DFT results

AlBP2 in P-4m2, No. 115 | GGA-PBE (remark: doubtful: it includes the strain energy of another functional's geometry) | ΔH_mix relative to BP (F-43m) and AlP (F-43m) 262.8 meV per atom
L12 Ni3Ge, +2.4% [111] uniaxial strain, lateral dimensions fixed | GGA-PBEsol (remark: doubtful) | electronic DOS in a window of about ±0.2 eV centered on the Fermi energy 0.491 states/eV per atom
zinc-blende AlP | GGA-PBEsol | modulus of rigidity (Hill average) 45.99 GPa | isotropic Young's modulus in the Voigt–Reuss–Hill (VRH) scheme 117.3 GPa | C11 128.3 GPa | C12 66.17 GPa | C44 59.79 GPa
rock-salt NaBr | GGA-PBEsol | Poisson's ratio (Voigt–Reuss–Hill average) 0.262 | longitudinal wave speed cL in a polycrystal 3.392 km/s | transverse sound velocity vt of the polycrystalline aggregate 1.926 km/s | elastic Debye temperature θD 214.8 K; vs experiment: Poisson's ratio = 0.267 (rock salt, 300 K, Hill average of single-crystal constants, ultrasonic pulse), longitudinal speed of sound = 3.33 km/s (298 K), transverse speed of sound = 1.912 km/s (NaCl structure, polycrystal, derived from elastic constants and density, VRH average), Debye temperature = 224 K (NaCl structure, 298 K, from elastic constants)
hcp Cd | r2SCAN+rVV10 | atomic volume 21.5 Å^3/atom; vs experiment: volume = 21.59 Å³/atom (diffraction)
ZnSiN2 in P3m1, No. 156, (10-10) biaxial strain, ε = -1% | GGA-PBE | me* 0.23 m_e
Ga2AlP2As in I-4m2, No. 119 | WC (remark: doubtful) | me* 0.13 m_e
half-Heusler HfPtGe | GGA-PBEsol | atomic volume 18.9 Å^3/atom
zinc-blende GaAs in F-43m, No. 216, under an applied pressure of 4 GPa | GGA-PBEsol | unit cell dimension a 5.565 Å | crystallographic density Dx 5.573 g cm⁻³ | nearest-neighbor distance averaged over all atoms 2.410 Å | min. As–1NN distance 2.410 Å | longest As bond length in the first coordination shell 2.410 Å | relative volume variation -4.948 %; vs experiment: GaAs (F-43m) at ambient pressure: a = 5.65 Å (300 K), density = 5.3165 g/cm³ (300 K)
fluorite-type LuH2 in Fm-3m, No. 225, (001) biaxial strain, ε = +0.75% | GGA-PBEsol | crystallographic density Dx 9.566 g cm⁻³ | nearest-neighbor distance averaged over all atoms 2.153 Å | min. H–1NN distance 2.153 Å | longest H bond length in the first coordination shell 2.153 Å | perpendicular strain ε⊥ along the (001) normal -0.670 %; vs experiment: unstrained LuH2 (fluorite, Fm-3m): density = 9.22 g/cm³
B19 MoIr in Pmma | DFT-LDA | electronic DOS in a window of about ±0.2 eV centered on the Fermi energy 0.660 states/eV per atom | mean Fermi speed 5.842 10⁵ m/s
Cs2AgBiCl6 double perovskite in Fm-3m, No. 225 | SCAN | reciprocal of the direction-averaged inverse hole effective mass 0.415 m_e
CaTl3 in Pm-3m, No. 221 | GGA-PBEsol (remark: without LO-TO splitting) | highest phonon wavenumber at q = 0 (without LO–TO splitting) 145 cm^-1
hexagonal close-packed Re, (0001) biaxial strain, ε = +1.2% | GGA-PBE | lowest q = 0 optical phonon frequency ν_opt (minus sign if imaginary) 95.10 cm^-1
In2GaN3 in P-3m1, No. 164 | PET-OMat-S+D3(BJ) (machine-learned potential) | atomic volume 11.7 Å^3/atom
RbYS2 in R-3m, No. 166 | GGA-PBEsol | computed bandgap 2.15 eV; vs experiment: RbYS2 (R-3m): band gap = 4.04 eV (doped, band edge in photoluminescence excitation)